According to rev-vdW-DF2, WMo3O12 (space group Pm) (ε_biax = -1.5% in the (001) plane) has a volume of 12.7 Å³ per atom.
According to DFT-PBEsol, manganese distannide (space group I4/mcm) has a volume of 18.8 Å³ per atom. When MnSn2 (I4/mcm) is measured, the volume is 19.94 Å³/atom (157 K, diffraction).
According to DFT-r2SCAN, indium phosphide (space group P6_3/mmc) has a volume of 21.0 Å³ per atom. When InP (F-43m) is measured, the volume is 25.41 Å³/atom (diffraction).
At the DFT-PBE level, Lu4Cr3Ga16 (space group P4/mmm) shows a volume of 18.2 Å³ per atom.
According to SevenNet-l3i5 (machine-learned potential), ZrMoN2 (space group P-3m1) has a volume of 11.4 Å³ per atom.
At the DFT-r2SCAN level, disodium hydrogen phosphate (space group P2_1) (+0.5% uniaxial strain parallel to [010]) shows a volume of 11.2 Å³ per atom.
According to DFT-PBE, MgPbSSe (space group R3m) (-2.4% biaxial strain in the (11-20) plane) has a volume of 23.2 Å³ per atom.
According to DFT-PBEsol, TiO2 (space group P3121) has a volume of 19.7 Å³ per atom. In the lab, TiO2 (P42/mnm) shows a volume of 10.41 Å³/atom (diffraction).
According to DFT-PBEsol, CdZn3O4 (space group Cm) (ε_biax = -1% in the (100) plane) has a volume of 12.7 Å³ per atom.
At the DFT-PBEsol level, yttrium orthoaluminate (space group Imma) (ε_biax = +1% in the (001) plane) shows a volume of 10.2 Å³ per atom. When unstrained YAlO3 (P63/mmc) is measured, the volume is 12.34 Å³/atom (diffraction).
At the PBE+D3 level, In4Se3S (space group P3m1) shows a volume of 28.8 Å³ per atom.
According to PBE+D3(BJ), MoTe4Br (space group P-1) has a volume of 29.0 Å³ per atom.
At the MACE-MPA-0 (machine-learned potential) level, B2 nickel monosilicide shows a volume of 11.1 Å³ per atom. As measured, NiSi (Pnma) has a volume of 12.10 Å³/atom (diffraction).
According to PET-OMAD-S (machine-learned potential), TiTa (space group Cmmm) (ε_biax = +0.5% in the (010) plane) has a volume of 17.0 Å³ per atom.
According to DFT-PBEsol, ZrNbN2 (space group P-6m2) has a volume of 11.1 Å³ per atom.
According to DFT (LDA), In7AlP2As6 (space group Pm) (at 2 GPa) has a volume of 25.4 Å³ per atom.
According to vdW-DF-C09, Ni2GeSi (space group Pmn21) (-2% biaxial strain in the (010) plane) has a volume of 12.5 Å³ per atom.
At the MACE-MPA-0 (machine-learned potential) level, klockmannite copper(II) selenide (space group P6_3/mmc) (ε_biax = +1.5% in the (0001) plane) shows a volume of 21.0 Å³ per atom. In experiments on unstrained CuSe (P63/mmc), the volume is 19.31 Å³/atom (diffraction).
At the DFT-PBEsol level, Sn2TiTaO6 (space group Pmm2) (-1% biaxial strain in the (001) plane) shows a volume of 12.6 Å³ per atom.
According to DFT-PBE, IrCo2 (space group Immm) (ε_biax = +1.5% in the (010) plane) has a volume of 12.2 Å³ per atom.
At the PET-MAD-S 1.6 (machine-learned potential) level, SnGeSi12 (space group R3m) (ε_biax = +0.75% in the (0001) plane) shows a volume of 21.5 Å³ per atom.
At the rigid-ion Morse (force field) level, cubic perovskite BaGeO3 (space group Pm-3m) shows a volume of 12.0 Å³ per atom.
According to PW91, In3GaAsSb3 (space group Pmm2) has a volume of 33.5 Å³ per atom.
According to MACE-MPA-0+D3(BJ) (machine-learned potential), quartz-type germanium dioxide has a volume of 13.8 Å³ per atom. Experimentally, it has a volume of 13.54 Å³/atom (298 K, diffraction).
According to PET-MAD-S 1.6 (machine-learned potential), ScAlN2 (space group P3m1) has a volume of 12.4 Å³ per atom.
According to DFT-r2SCAN, PdAu (space group P4/nmm) has a volume of 16.3 Å³ per atom.
According to PET-OMAD-S (machine-learned potential), GeSnC (space group P3m1) has a volume of 17.9 Å³ per atom.
According to WC, γ-silicon nitride (space group Fd-3m) has a volume of 8.4 Å³ per atom. As measured, Si3N4 (P63/m) has a volume of 10.40 Å³/atom (295 K, diffraction).
According to DFT-PBEsol, Sc5Al2N7 (space group C2/m) (ε_biax = -0.5% in the (001) plane) has a volume of 10.3 Å³ per atom.
According to DFT-PBE, La3Sn4 (space group Cmcm) (-1.5% uniaxial strain parallel to [010]) has a volume of 31.2 Å³ per atom.
At the PET-OMat-S (machine-learned potential) level, ZrSi3C2Ge2 (space group Pm) shows a volume of 15.4 Å³ per atom.
At the MACE-MPA-0 (machine-learned potential) level, TiHf2NbS8 (space group Cmm2) shows a volume of 21.4 Å³ per atom.